* C12H12N2S2 (space group P-1), at 3 GPa: r2SCAN+D3(BJ) calculated lowest direct band-gap energy E_dir 2.548 eV
* Ba2TlNbO6 (space group I4/m): rev-vdW-DF2 calculated lowest direct band-gap energy E_dir 2.365 eV
* C6F4BrNO (space group P2_1): HSE06+D3(BJ) calculated lowest direct band-gap energy E_dir 2.547 eV
* Mg3CdS3Te (space group R3m): r2SCAN calculated lowest direct band-gap energy E_dir 2.163 eV
* tantalum(V) oxide (Ta2O5) (space group C2/m), +2.4% uniaxial strain along [001], other dimensions held: HSE06 calculated lowest direct band-gap energy E_dir 4.883 eV, energy relative to the unstrained structure 0.850 meV atom⁻¹, σ_uniaxial (tensile > 0) 0.951 GPa; vs experiment: unstrained Ta2O5 (Amm2): band gap = 4.0 eV (powder, diffuse reflectance)
* ZnAg2SiSeTe3 (space group Cm): PBEsol (remark: doubtful: the gap is so narrow that the bands may be crossed or inverted) calculated lowest direct band-gap energy E_dir 0.170 eV
* Mg3Cd2ZnSe6 (space group P3m1), on the lattice of Mg3Cd2ZnS6: M06-SX calculated lowest direct band-gap energy E_dir 2.669 eV
* LiAlSnPbO6 (space group R3): HSE12s calculated lowest direct band-gap energy E_dir 3.100 eV
* C2H4N4 (space group Cc): HSE06+D3(BJ) calculated lowest direct band-gap energy E_dir 6.516 eV
* ReMoTaSe6 (space group Cm): LAK calculated lowest direct band-gap energy E_dir 1.100 eV
* C6H8O4 (space group P1), +3.6% biaxial strain in the (010) plane, other dimensions held: r2SCAN+D3(BJ) calculated lowest direct band-gap energy E_dir 3.926 eV
* AlGa4BP6 (space group P3m1): GW (G0W0 from HSE06) calculated lowest direct band-gap energy E_dir 1.786 eV
* InRh2Nb2Sb (space group I-42d): rev-vdW-DF2 calculated lowest direct band-gap energy E_dir 0.230 eV
* MgHfN2 (space group P3m1): PBEsol calculated lowest direct band-gap energy E_dir 3.189 eV
* AlFeNaH6 (space group P312), +0.75% biaxial strain in the (0001) plane: PBEsol calculated lowest direct band-gap energy E_dir 1.256 eV
* Sr2AlNbO6 (space group Fm-3m), +1.2% uniaxial strain along [111]: DD-RSH-CAM calculated lowest direct band-gap energy E_dir 5.893 eV